Within HSE03, ordered AlP₀.₅As₀.₅ [R3m, no. 160] is found to have a calculated minimum direct band gap of 2.815 eV.
Within PBEsol, Si3Ge5 [Pm] (+2% biaxial strain in the (010) plane, other dimensions held) is found to have an avg. in-plane stress (+ = tension) of 3.604 GPa.
When Ba2CuWO6 (I4/m) is measured, the volume is 13.37 Å³/atom (diffraction). Ba2CuWO6 [I4/mmm] was studied in PBEsol, where its V/N equals 13.3 A^3/atom.
ScSi₂TaO₈ [I-4m2, no. 119] was studied in rSCAN, where its calculated minimum direct band gap equals 4.427 eV.
wurtzite CdTe [P63mc] (+1.5% uniaxial strain along [1-100]) was studied in PBEsol, where its lowest optical phonon frequency at Γ (imaginary shown as negative) equals 27.45 cm^-1.
CsMnCl3 [R-3m] (-1.5% uniaxial strain along [1-100]) was studied in PBE (remark: not the ground state), where its largest local magnetic moment (spin contribution) equals 4.822 Bohr magnetons.
When unstrained Ti2AlN (P63/mmc) is measured, the density is 4.31 g/cm³ (ceramic). When unstrained Ti2AlN (hexagonal H phase, P63/mmc) is measured, a = 2.991 Å. MAX-phase Ti₂AlN ((0001) in-plane biaxial strain of -2.4%) was studied in PBE, where its unit-cell parameter a equals 2.923 Å, its c lattice constant equals 13.84 Å, its density ρ equals 4.436 g/cc, its average nearest-neighbor distance equals 2.255 Å, its smallest first-neighbour distance of nitrogen equals 2.063 Å and its maximum first-shell bond length around nitrogen equals 2.063 Å.
Within PET-MAD-S 1.6+D3(BJ) (machine-learned potential), Bi2Sb2STe5 [Pm] (remark: without LO-TO splitting) is found to have a highest optical phonon frequency at Γ of 220 cm^-1.
Within r2SCAN, ScGa₃O₆ [Cm, no. 8] ((001) in-plane biaxial strain of +2%) is found to have an electron band mass of 0.31 m_0.
CuAuSn₆Bi₂ [C2, no. 5] was studied in r2SCAN+rVV10, where its DOS within ~0.2 eV of EF equals 0.439 states/eV per atom.
Within LDA, ordered In₀.₅Sc₀.₂₅Al₀.₂₅N [P3m1, no. 156] is found to have a directionally averaged hole effective mass (harmonic mean) of 0.561 m_0.
PtPdSi₂ [Pmn2₁, no. 31] was studied in PET-OMat-S (machine-learned potential), where its lowest optical phonon frequency at Γ (imaginary shown as negative) equals 45.40 cm^-1.
PtCu₃Al₈ [C222, no. 21] ((100) in-plane biaxial strain of -3%) was studied in LDA, where its DOS within ~0.4 eV of EF equals 0.391 states/eV per atom.
Within PBEsol, Al₂Mo [Fm-3m, no. 225] is found to have a DOS within ~0.2 eV of EF of 1.144 states/eV per atom, an average electron speed at the Fermi level of 3.606 10⁵ m/s and a spin polarization near the Fermi level of -9.40 %.
RuTiCN [P6₃mc, no. 186] was studied in r2SCAN, where its DOS within ~0.2 eV of EF equals 0.415 states/eV per atom.
Within PBE, SnSb₇ [R3m, no. 160] (uniaxial strain ε = +0.5% along [11-20]) is found to have a V/N of 31.7 A^3/atom.
ordered Sn₀.₂₅Si₀.₇₅C [Amm2, no. 38] (uniaxial strain ε = +1.6% along [100]) was studied in LDA, where its electron band mass equals 0.29 m_0.
Sn2S3Se [Pmc21] (+1.2% uniaxial strain along [010]) was studied in PBE+D3(BJ), where its V/N equals 23.6 A^3/atom.
Within LDA (VWN), a 2D sheet of VReS₄ (isotropic in-plane strain of -2%) is found to have a calculated minimum direct band gap of 1.492 eV.
SrPCl [I4mm] was studied in PBE (remark: doubtful: it includes the strain energy of another functional's geometry), where its formation energy per atom equals -0.89 eV atom⁻¹.
TaVS₅ [Pm, no. 6] was studied in SCAN, where its DOS within ~0.2 eV of EF equals 0.405 states/eV per atom and its largest local magnetic moment (spin contribution) equals 1.145 Bohr magnetons.
Within PBE, TiGeO₄ [Cmmm, no. 65] ((100) in-plane biaxial strain of +2%) (remark: doubtful) is found to have a lowest optical phonon frequency at Γ (imaginary shown as negative) of 53.99 cm^-1 and a one-third of the trace of the high-frequency dielectric tensor of 6.234.
In experiments on Si0.5Ge0.5 (diamond-type random alloy, Fd-3m), the highest zone-centre phonon is 490 cm⁻¹ (film, 300 K, Raman scattering). zinc-blende Si₀.₅Ge₀.₅ (pressurized to 2 GPa) was studied in LDA (remark: without LO-TO splitting), where its highest optical phonon frequency at Γ equals 421 cm^-1.
A 2D sheet of BiSbS₃ (constrained to the BiSbSe₃ lattice) was studied in HSE06, where its calculated VBM–CBM gap equals 1.11 eV.
A 2D sheet of PbSiSe₂Te was studied in rVV10 (remark: doubtful), where its work function Φ equals 6.03 eV.
Within SevenNet-l3i5 (machine-learned potential), Sr₂MnFeO₆ [P4/mmm, no. 123] ((001) in-plane biaxial strain of -0.75%) is found to have a strain energy Es of 0.636 meV atom⁻¹ and an avg. in-plane stress (+ = tension) of -1.169 GPa.
Within PBEsol, InGa₃Al₂N₆ [R3, no. 146] is found to have an electron band mass of 0.20 m_0.
Within PBE, a 2D sheet of Ta₂CTe₂ is found to have an average nearest-neighbor distance of 2.495 Å, a z_max − z_min of the atomic positions of 6.274 Å, a unit-cell parameter a of 3.428 Å and a mean bond length between the Te site and its 3 nearest neighbours of 2.835 Å.
Ga2AlPAs2 [I-4m2] (-0.75% uniaxial strain along [100]) was studied in PBE0@PBE, where its calculated minimum direct band gap equals 2.798 eV.
As measured, unstrained ZnS (hexagonal (C6v)) has an electron mass of 0.28 m_e (single crystal). Within LDA, 4H-zinc sulfide [P6₃mc, no. 186] ((0001) in-plane biaxial strain of +1.5%) is found to have an electron band mass of 0.16 m_0.
When unstrained ZnSnO3 (R-3) is measured, the optical gap is 3.7 eV (at an unstated temperature, by optical absorption). Within PBE, ZnSnO₃ (zinc metastannate) [R-3, no. 148] (constrained to the ZnGeO₃ lattice) is found to have a calculated VBM–CBM gap of 2.25 eV.
ZrO₂ (zirconia) [P4₂/nmc, no. 137] ((001) in-plane biaxial strain of +2.4%) was studied in PBE, where its strain along the (001) plane normal equals -0.849 %.